| formula | space group | case | functional | computed VBM–CBM gap [eV] | observed |
|---|---|---|---|---|---|
| CaHfN2 | P4/nmm | - | DSH | 3.20 | - |
| GaPt2Fe2 | No. 12 | - | PBEsol | 0.00 | - |
| AlAuO2 | No. 33 | - | PBEsol | 0.80 | - |
| MoTiW2Se8 | No. 25 | under +2.25% shear between [010] and [100] | HSE06 | 0.00 | - |
| In3Ga5N6As2 | No. 156 | - | WC | 0.00 | - |
| Lu4Al3N7 | R3m | - | HSE06 | 1.18 | - |
| Cr4Mg | I4/m | - | HSE06 | 0.00 | - |
| HgMg4O5 | No. 87 | - | HSE06 | 2.14 | - |
| Zn4La | No. 139 | - | HSE06 | 0.00 | - |
| Ruddlesden–Popper Ti3Sr4O10 | - | biaxially strained by -0.5% in the (001) plane | LC-ωPBE+SOC | 8.67 | Ti3Sr4O10 (I4/mmm): band gap 3.39 eV (film, 49.3 nm, in the basal plane, ellipsometry and reflectivity) |
| Al2Pt2LuMg | No. 164 | - | HSE06 | 0.00 | - |
| InAuTeSe | No. 1 | - | HSE06 | 1.47 | - |
| InGaBi2 | Pmm2 | on the lattice of InGaSb2 | HSE06 | 0.00 | - |
| TiAl2ZnO6 | No. 146 | - | HSE06 | 4.90 | - |
| CuRh2Ir2 | No. 8 | at 20 GPa | HSE06 | 0.00 | - |
| GaBr2I | No. 194 | -1.5% biaxial (11-20) strain at constant perpendicular cell length | HISS | 2.02 | - |